r²SCAN run on osmium diselenide, (001)-oriented film, approximately 9 Å thick finished: electron affinity (EA) = 4.5 eV
GGA-PBEsol run on GeSb2S2Te2, freestanding sheet (remark: doubtful) finished: electron affinity (EA) = 5.1 eV
LDA run on potassium antimonide (P6_3/mmc, #194), (0001) slab, 10.7 Å thin film finished: electron affinity (EA) = 2.1 eV; vs experiment: K3Sb (hexagonal, P63/mmc): electron affinity 1.6 eV (n-type photocathode)
GGA-PBE run on cubic gallium phosphide, (1 1 0) slab, 5.8 Å thin film finished: electron affinity (EA) = 4.9 eV; vs experiment: electron affinity 3.74 eV ((110) face, photoemission ionisation energy less the band gap)
LDA run on InGaNSb (R3m, #160), (11-20) slab, 3.9 Å thin film finished: electron affinity (EA) = 3.8 eV
GGA-PBE run on CdZnSeTe (P3m1, #156), (11-20) slab, 8.7 Å thin film finished: electron affinity (EA) = 4.0 eV
r²SCAN run on BiSbTe3, indium atom occupying a bismuth lattice site (InBi) in a sheet, 1/4 substitution (remark: doubtful) finished: electron affinity (EA) = 4.6 eV
GGA-PBE run on CdMnTe2 (R3m), (11-20) surface, 4.6 Å film (remark: not the ground state) finished: electron affinity (EA) = 4.1 eV
GGA-PBE run on wurtzite indium antimonide, (10-10) slab, 8.1 Å thin film finished: electron affinity (EA) = 3.9 eV; vs experiment: InSb (F-43m): electron affinity 4.6 eV
GGA-PBE run on LiZrSiP (P4/nmm), (100) surface, 3.5 Å film finished: electron affinity (EA) = 3.4 eV
PBE+D3(BJ) run on Al2NP (P3m1, #156), (11-20) slab, 7.0 Å thin film finished: electron affinity (EA) = 3.7 eV
GGA-PBE run on ordered W0.5Mo0.5Te2 (Pmmn, #59), freestanding sheet, 1L finished: electron affinity (EA) = 3.1 eV